DFT results

* Sn8GePb7 [P-4], at 1 GPa: r²SCAN average volume per atom 36 A^3/atom
* Cu4Ni [I4/mmm]: r²SCAN average volume per atom 11 A^3/atom
* C40 TiSi$_{2}$, uniaxial strain ε = +1.5% along [1$\bar{1}$00]: HSEsol average volume per atom 14 A^3/atom [observed: unstrained TiSi2 (Fddd): volume 14.14 Å³/atom (diffraction)]
* CaIrO3-type Fe$_{2}$O$_{3}$, (010) in-plane biaxial strain of +2.4%: rigid-ion Morse (force field) average volume per atom 9 A^3/atom [observed: unstrained Fe2O3 (R-3c): volume 10.04 Å³/atom (diffraction)]
* O [Cmcm, no. 63], P$\bar{1}$ before relaxation: rVV10 (remark: doubtful) average volume per atom 12 A^3/atom
* As2 Ge1 Mg1 [I$\bar{4}$2d, no. 122], under an applied pressure of 1 GPa: MACE-MPA-0 (machine-learned potential) average volume per atom 25 A^3/atom
* intermetallic Y$_{2}$Cr$_{3}$Al [R$\bar{3}$m, no. 166]: PBEsol average volume per atom 17 A^3/atom
* lanthanum gadolinium selenide La6GdSe8 [No. 225], under biaxial strain of -2.4% in the (001) plane: r²SCAN average volume per atom 29 A^3/atom
* Mg1 S1 Se1 Zn1 [R3m, no. 160]: PBEsol average volume per atom 23 A^3/atom
* intermetallic Cu$_{2}$Pd$_{5}$ [C2/m, no. 12]: PBEsol average volume per atom 14 A^3/atom
* MgTl$_{2}$P$_{2}$ (magnesium thallium phosphide) [P6$_{3}$/mmc, no. 194]: PBEsol average volume per atom 24 A^3/atom
* intermetallic MnFe$_{3}$PtCo [Pmm2, no. 25]: PET-OMat-S (machine-learned potential) average volume per atom 12 A^3/atom
* intermetallic VPd$_{7}$ [I4/mmm, no. 139], (110) in-plane biaxial strain of +1%: PET-MAD-S 1.6 (machine-learned potential) average volume per atom 15 A^3/atom
* Sc2HfTiRu2Co2 [P4mm]: CHGNet 0.3.0 (machine-learned potential) average volume per atom 16 A^3/atom
* intermetallic Y$_{3}$CuAg$_{2}$Ga$_{3}$ [P$\bar{6}$2m, no. 189]: PBEsol average volume per atom 20 A^3/atom
* ordered Cd$_{0.5}$Zn$_{0.5}$Te [Pmn2$_{1}$, no. 31]: bond-order (force field) average volume per atom 31 A^3/atom